Calculated properties

We ran HSE06 on CsZnInBr5Cl in P1 and found that its Γ-point frequency of the computational cell's topmost phonon branch is 237.0 cm⁻¹ and its mixing energy relative to CsZnInCl6 and CsZnInBr6 in the P312 structure is 0.251 meV per atom.
In experiments on BaSi6N8O (Imm2), a = 8.105, b = 9.678, c = 4.837 Å (single crystal, single-crystal X-ray diffraction, on the paper's own axes). When BaSi6N8O in Imm2 is calculated with r²SCAN, the cell length a is 8.120 Å, the unit-cell edge length b is 9.716 Å, the lattice parameter c is 4.840 Å, the volumetric mass density is 3.773 g/cm^3, the nearest-neighbor distance averaged over all atoms is 1.749 Å and the minimum distance from Ba to its nearest neighbors is 2.808 Å.
We ran HISS on GaHf2Sb3 in P-4m2, No. 115 (pressure: 6 GPa) and found that its theoretical band gap is 0.0 eV.
When AlGa4InSb6 in P3m1, No. 156 is calculated with PET-OMAD-S (machine-learned potential) (remark: without LO-TO splitting), the top zone-centre optical mode is 316 cm⁻¹.